DFT results

Compound & Space group & System & Theory & Remark & Result & experiment \\
\hline
MnFe$_{5}$ & #164 & (0001) in-plane biaxial strain of +1.5%, no out-of-plane cell relaxation & r2SCAN & - & D(E) averaged from about 0.2 eV below to about 0.2 eV above E$_{F}$ 0.861 states/eV per atom; spin polarization P close to the Fermi level -36.29 %; largest on-site spin moment 3.128 μ_B & - \\
Ta2W3C2N3 & Pm & - & LDA & - & D(E) averaged from about 0.2 eV below to about 0.2 eV above E$_{F}$ 0.191 states/eV per atom & - \\
1T-PtSe$_{2}$ & #164 & ε$_{biax}$ = -3% in the (0001) plane & LDA & - & D(E) averaged from about 0.2 eV below to about 0.2 eV above E$_{F}$ 0.257 states/eV per atom & - \\
karelianite (V$_{2}$O$_{3}$) & - & - & PBE & - & D(E) averaged from about 0.2 eV below to about 0.2 eV above E$_{F}$ 0.948 states/eV per atom; largest on-site spin moment 1.342 μ_B & ordered moment = 1.2 μB (for V) \\
Cu & - & - & PBEsol & - & D(E) averaged from about 0.2 eV below to about 0.2 eV above E$_{F}$ 0.309 states/eV per atom; mean Fermi speed 10.71 10⁵ m/s; G$_{VRH}$ 65.42 GPa; modulus of elasticity (Hill average) 174.4 GPa; elastic stiffness constant C$_{11}$ 218.4 GPa; elastic stiffness constant C$_{12}$ 152.2 GPa & shear modulus = 46 GPa (99.90% pure), Young's modulus = 120 GPa (293 K, soft), C11 = 168.4 GPa (single crystal, 300 K), C12 = 123 GPa (fcc, single crystal, 298 K) \\
hexagonal PtPb & - & - & r2SCAN & - & D(E) averaged from about 0.2 eV below to about 0.2 eV above E$_{F}$ 0.459 states/eV per atom & - \\
Nb$_{3}$Cr$_{3}$Ga$_{2}$ & #25 & - & optB88-vdW & - & D(E) averaged from about 0.2 eV below to about 0.2 eV above E$_{F}$ 0.928 states/eV per atom; spin polarization P close to the Fermi level -4.55 %; largest on-site spin moment 0.327 μ_B & - \\
beta-tin Si & I41/amd & - & LDA & - & D(E) averaged from about 0.2 eV below to about 0.2 eV above E$_{F}$ 0.352 states/eV per atom; mean Fermi speed 12.75 10⁵ m/s; ΔE (vs. R$\bar{3}$ phase) 117.0 meV per atom & - \\
AlIn3 & Pm-3m & - & PBE & doubtful & D(E) averaged from about 0.2 eV below to about 0.2 eV above E$_{F}$ 0.524 states/eV per atom; mean Fermi speed 11.67 10⁵ m/s & - \\
SbVC$_{2}$ & #186 & - & r2SCAN & - & D(E) averaged from about 0.2 eV below to about 0.2 eV above E$_{F}$ 0.550 states/eV per atom & - \\
TaNb$_{3}$As$_{2}$P$_{2}$ & #8 & - & LDA & - & D(E) averaged from about 0.2 eV below to about 0.2 eV above E$_{F}$ 0.174 states/eV per atom & - \\
GaAlO$_{3}$ & #221 & in the InAlO$_{3}$ lattice & r2SCAN & - & D(E) averaged from about 0.2 eV below to about 0.2 eV above E$_{F}$ 0.377 states/eV per atom; G$_{VRH}$ 67.28 GPa; modulus of elasticity (Hill average) 177.8 GPa; elastic stiffness constant C$_{11}$ 253.8 GPa; elastic stiffness constant C$_{12}$ 122.0 GPa; elastic stiffness constant C$_{44}$ 68.22 GPa & - \\
WC-type MoN & P-6m2 & - & PBE & - & D(E) averaged from about 0.2 eV below to about 0.2 eV above E$_{F}$ 0.562 states/eV per atom; mean Fermi speed 6.111 10⁵ m/s & - \\
NbPtSe$_{2}$Te$_{2}$ & #156 & - & LDA & - & D(E) averaged from about 0.2 eV below to about 0.2 eV above E$_{F}$ 0.551 states/eV per atom & - \\
Ru3Cu4Al3 & Pm & at 5 GPa & LDA & - & D(E) averaged from about 0.2 eV below to about 0.2 eV above E$_{F}$ 0.493 states/eV per atom & - \\
SnWTe4 & P-6m2 & - & LDA (VWN) & doubtful: the k-mesh, or the interpolation on it, may be too coarse & D(E) averaged from about 0.2 eV below to about 0.2 eV above E$_{F}$ 0.388 states/eV per atom & - \\
ordered FeSe$_{0.5}$Te$_{0.5}$ & - & free-standing 2D crystal & LDA & doubtful & D(E) averaged from about 0.2 eV below to about 0.2 eV above E$_{F}$ 0.769 states/eV per atom & - \\
zinc-blende TaN & - & - & optB88-vdW & - & D(E) averaged from about 0.2 eV below to about 0.2 eV above E$_{F}$ 0.628 states/eV per atom; mean Fermi speed 3.954 10⁵ m/s & - \\
WReSSe$_{3}$ & #156 & - & r2SCAN & - & D(E) averaged from about 0.2 eV below to about 0.2 eV above E$_{F}$ 0.397 states/eV per atom; spin polarization P close to the Fermi level 68.51 %; largest on-site spin moment 0.837 μ_B & - \\
Fe2CuNi5 & Pmmm & -0.5% biaxial strain in the (001) plane & PBE & - & D(E) averaged from about 0.2 eV below to about 0.2 eV above E$_{F}$ 0.757 states/eV per atom; spin polarization P close to the Fermi level -54.20 %; largest on-site spin moment 2.911 μ_B; strain energy E$_{s}$ 0.403 meV per atom; average in-plane normal stress (+ tensile, − compressive) -1.164 GPa & - \\
Bi-IV & - & ε$_{biax}$ = +0.75% in the (100) plane & PBEsol & - & D(E) averaged from about 0.2 eV below to about 0.2 eV above E$_{F}$ 0.528 states/eV per atom; average in-plane normal stress (+ tensile, − compressive) 0.634 GPa & - \\
TiSeS & P-3m1 & +1.6% uniaxial strain along [11-20] & r2SCAN & - & D(E) averaged from about 0.2 eV below to about 0.2 eV above E$_{F}$ 0.206 states/eV per atom & - \\
rock-salt TaC & #225 & ε_[111] = -3%, uniaxial & LAK & - & D(E) averaged from about 0.2 eV below to about 0.2 eV above E$_{F}$ 0.283 states/eV per atom; mean Fermi speed 10.42 10⁵ m/s & - \\
Ta$_{2}$W$_{2}$C$_{3}$N & #42 & ε$_{biax}$ = -1.5% in the (001) plane & rSCAN & - & D(E) averaged from about 0.2 eV below to about 0.2 eV above E$_{F}$ 0.358 states/eV per atom & - \\
Mn6In2CN & P4/mmm & -1.5% biaxial strain in the (001) plane & PBEsol & - & D(E) averaged from about 0.2 eV below to about 0.2 eV above E$_{F}$ 0.783 states/eV per atom; spin polarization P close to the Fermi level -30.38 %; largest on-site spin moment 1.202 μ_B; average in-plane normal stress (+ tensile, − compressive) -7.995 GPa & - \\
CoRuNi2Si4 & Pm & - & PBE & - & D(E) averaged from about 0.2 eV below to about 0.2 eV above E$_{F}$ 0.396 states/eV per atom; spin polarization P close to the Fermi level -30.22 %; largest on-site spin moment 0.284 μ_B & - \\
CdI2-type RhTe$_{2}$ & - & ε$_{biax}$ = +2.4% in the (0001) plane & PBE+rVV10L & - & D(E) averaged from about 0.2 eV below to about 0.2 eV above E$_{F}$ 0.575 states/eV per atom; mean Fermi speed 6.106 10⁵ m/s; strain energy E$_{s}$ 10.08 meV per atom; average in-plane normal stress (+ tensile, − compressive) 2.656 GPa & - \\
AuO$_{2}$ & #63 & (001) in-plane biaxial strain of +3%, no out-of-plane cell relaxation & rev-vdW-DF2 & - & D(E) averaged from about 0.2 eV below to about 0.2 eV above E$_{F}$ 0.795 states/eV per atom & - \\
CsB$_{2}$C$_{6}$ & #38 & ε_[010] = -0.8%, uniaxial & LDA & doubtful: the k-mesh, or the interpolation on it, may be too coarse & D(E) averaged from about 0.2 eV below to about 0.2 eV above E$_{F}$ 0.223 states/eV per atom & - \\
TiNbCN & #160 & - & revPBE & - & D(E) averaged from about 0.2 eV below to about 0.2 eV above E$_{F}$ 0.340 states/eV per atom; mean Fermi speed 6.355 10⁵ m/s & - \\
LaGaAs & #119 & ε$_{biax}$ = -1% in the (100) plane & PBEsol & - & D(E) averaged from about 0.2 eV below to about 0.2 eV above E$_{F}$ 0.313 states/eV per atom; strain energy E$_{s}$ 1.256 meV per atom; average in-plane normal stress (+ tensile, − compressive) -0.871 GPa & - \\
SiC & #156 & - & r2SCAN & - & D(E) averaged from about 0.2 eV below to about 0.2 eV above E$_{F}$ 0.243 states/eV per atom & - \\